First-principles data

Mg8Cd8O15Te (space group No. 1) | r2SCANh | theoretical energy gap 2.05 eV
Cu2ZnIn2S5 (space group C2221) | DFT (r2SCAN) | density ρ 4.63 g/cm³ | energy above the convex hull of competing phases 3 meV/atom | cohesive energy per atom 3.59 eV atom⁻¹
Cu2GeO3 (space group No. 9), native Cu interstitial (Cu(i)) | r2SCAN, against HSE06's band edges | defect donor level below the conduction band edge 0.09 eV | acceptor CTL w.r.t. VBM 1.47 eV | energy separation between the deepest defect level and the nearest band edge 0.09 eV
brannerite-type magnesium metavanadate | r2SCAN+rVV10 | formation energy -2.70 eV atom⁻¹ [measured: formation enthalpy = -526.19 kcal/mol (298 K)]
indium orthotantalate (space group No. 60) | DFT (r2SCAN) | shear modulus G 102 GPa | modulus of elasticity 264 GPa
ZrGeSi (space group No. 63) | DFT (r2SCAN) | K0 124 GPa
CdGa4As4Se (space group No. 160) | the study of doping limits (r2SCAN+rVV10, against HSE06's band edges) | n-type doping limit below the CBM -0.20 eV | p-type Fermi level limit above Ev -0.10 eV
Ga2Al2GeO8 (space group No. 12) | hybrid DFT (HSE06) | theoretical lowest direct bandgap 4.98 eV | theoretical fundamental gap including spin–orbit effects 4.92 eV
Ca2Ga2Se5 (space group P-3m1) | r2SCAN+rVV10 | K0 37 GPa
NiAs-type titanium monoantimonide | DFT-PBEsol | formation energy -0.51 eV atom⁻¹ [measured: formation enthalpy = -127 kJ/mol (give or take 0.025, at 298 K, by direct synthesis calorimetry)]
MnFeAs (space group P-62m) | DFT (r2SCAN) | shear modulus G 48 GPa | modulus of elasticity 120 GPa
Ti2In2N (space group No. 166) | r2SCAN+rVV10 | net magnetic moment μ 0.00 μB per atom
digallium trisulfide (space group No. 166) | r2SCAN+D4 | formation energy -0.67 eV atom⁻¹ [measured: Ga2S3 (Cc): formation enthalpy = -122.8 kcal/mol (298 K)]
CaCu2Si2 (space group No. 139) | r2SCAN+rVV10 | net magnetic moment μ 0.00 μB per atom
PrEu (space group No. 187) | DFT (r2SCAN) (remark: 4f moments left out) | max. atomic moment 7.30 μB | Js 0.00 T | magnitude of the spin polarization at the Fermi level 0.00 % | ferromagnetic stabilization energy relative to the lowest competing magnetic order -17 meV per magnetic atom
Zr4NbC4 (space group No. 87) | DFT-PBEsol | theoretical energy gap 0.00 eV
SmIrIn2 (space group No. 63) | r2SCAN+rVV10 (remark: 4f moments left out) | net magnetic moment μ 0.00 μB per atom
Ta4AlGe (space group No. 97) | DFT (r2SCAN) | minimum anti-site pair energy 0.16 eV
CrRh3 (space group No. 221) | DFT (r2SCAN) | formation energy -0.15 eV atom⁻¹
Fe3Ir8 (space group C2/m) | DFT (r2SCAN) | shear modulus G 158 GPa | modulus of elasticity 403 GPa
Ti2ZnAl (space group No. 123) | DFT-PBEsol | formation energy -0.31 eV atom⁻¹
strontianite (SrCO3) (space group Pnma) | DFT (r2SCAN) | formation energy -2.46 eV atom⁻¹ [measured: formation enthalpy = -1218.4 kJ/mol (298 K)]
Sc2GeTe4 (space group No. 12), (100) facet | r2SCAN+rVV10 (remark: may be polar) | E_surf 0.51 J/m^2
Cs3LaF6 (space group No. 12) | DFT (r2SCAN) | density ρ 4.22 g/cm³ | energy above the convex hull of competing phases 30 meV/atom | cohesive energy per atom 4.62 eV atom⁻¹
hexagonal BaAl2O4 (space group P63), (0001) surface | DFT (r2SCAN) | E_surf 1.21 J/m^2
Sr2CuGeSi2 (space group No. 69) | DFT (r2SCAN) | net magnetic moment μ 0.00 μB per atom
Ba2SrMoO6 (space group No. 14) | DFT (r2SCAN) | formation energy -2.87 eV atom⁻¹
ScCo3P2 (space group No. 12) | DFT (r2SCAN) (remark: the magnetic order is undecided) | max. atomic moment 0.22 μB | Js 0.02 T | magnitude of the spin polarization at the Fermi level 9 % | ferromagnetic stabilization energy relative to the lowest competing magnetic order 0.0 meV per magnetic atom
Sr2Nb5O9 (space group No. 123) | DFT (r2SCAN) | shear modulus G 109 GPa | modulus of elasticity 277 GPa
Ni3RhGe4 (space group No. 6) | DFT (r2SCAN) | net magnetic moment μ 0.00 μB per atom
V3Si2O8 (space group No. 64), neutral Si vacancy (Vac(Si)) | DFT (r2SCAN) | total magnetic moment change ΔM upon vacancy formation 1.97 μB
2H-carborundum, Ag at an interstitial site (Ag(i)) | the study of a defect in DD-RSH-CAM (with r2SCAN's lattice and size correction) | donor level below the CBM (DD-RSH-CAM) 0.94 eV | defect acceptor ionization energy EA − EV from DD-RSH-CAM 2.66 eV | deepest defect level from the nearest band edge (DD-RSH-CAM) 0.94 eV